First-principles data

crystal & symmetry & case & functional & remark & top optical phonon [cm⁻¹] & measured \\
\hline
NiPtAl2 & P4/mmm & - & GAM & without LO-TO splitting & 351 & - \\
SrBiBS4 & C2/m & -1.2% biaxial strain in the (100) plane & DFT-r2SCAN & without LO-TO splitting & 910 & - \\
Pb$_6$PtPdSr$_2$ & Amm2, orthorhombic & - & DFT-r2SCAN & without LO-TO splitting & 161 & - \\
BaCdOSe & P63mc & -0.75% biaxial strain in the (0001) plane & DFT-r2SCAN & without LO-TO splitting & 514 & - \\
Nb$_5$Ta & Cmmm, orthorhombic & - & HISS & without LO-TO splitting & 192 & - \\
Al$_3$In$_4$As$_2$P$_5$ & R3m, rhombohedral & - & PET-OMat-S (machine-learned potential) & without LO-TO splitting & 431 & - \\
CaPdF6 & Fm-3m & - & DFT-HSE06 & without LO-TO splitting & 647 & - \\
GaIn$_5$Se$_3$S$_3$ & P3m1, trigonal & +2.25% biaxial strain in the (0001) plane, other dimensions held & rVV10 & without LO-TO splitting & 252 & - \\
SiS2 & P6322 & - & N12 & without LO-TO splitting & 641 & SiS2 (bulk chain structure of edge-sharing tetrahedra, Ibam): highest zone-centre phonon 630 cm⁻¹ (Raman) \\
Heusler AlRh$_2$Hf & - & - & DFT-HSE06 & without LO-TO splitting & 265 & - \\
SnHf$_3$ & Pm$\bar{3}$m, cubic & on the lattice of Ti3Sn & PBEsol+SOC & without LO-TO splitting & 223 & - \\
tetragonal MoBaO$_4$ & - & - & DFT-r2SCAN & without LO-TO splitting & 908 & highest zone-centre phonon 892 cm⁻¹ (spontaneous Raman) \\
SnMg$_2$S$_3$O & Cm, monoclinic & - & DFT-HSE06 & without LO-TO splitting & 573 & - \\
Al$_3$PAs$_2$ & P3m1, trigonal & on the lattice of Al3PSb2 & SevenNet-l3i5 (machine-learned potential) & without LO-TO splitting & 338 & - \\
ZnGeO$_3$ & Amm2, orthorhombic & +0.8% uniaxial strain along [010] & DFT-PBEsol & without LO-TO splitting & 808 & - \\
LaNaTe$_2$ & R$\bar{3}$m, rhombohedral & - & PET-MAD-S 1.6 (machine-learned potential) & without LO-TO splitting & 139 & - \\